DFT results

crystal	space group	theory	remark	result	observed
K2PdC2	P-3m1	GW (G₀W₀@HSE06)	-	calculated smallest direct gap 2.718 eV	smallest direct gap 2.55 eV (powder, diffuse reflectance)
Mn3HgS3Te	Pmm2	SevenNet-0 (machine-learned potential)	not the ground state	bulk modulus 52 GPa	-
intermetallic MgRhCu2	I4/mmm	PBEsol	-	elastic constant C13 139.4 GPa; elastic constant C33 153.9 GPa; elastic constant C44 94.91 GPa; Drude plasma energy (mean over directions) 4.935 eV; Drude plasma energy (in the basal plane) 4.774 eV; Drude plasma energy (along c) 5.241 eV	-
MgSnCl6 (magnesium tin chloride)	R-3	r2SCAN	without LO-TO splitting	top optical phonon 312 cm-1	-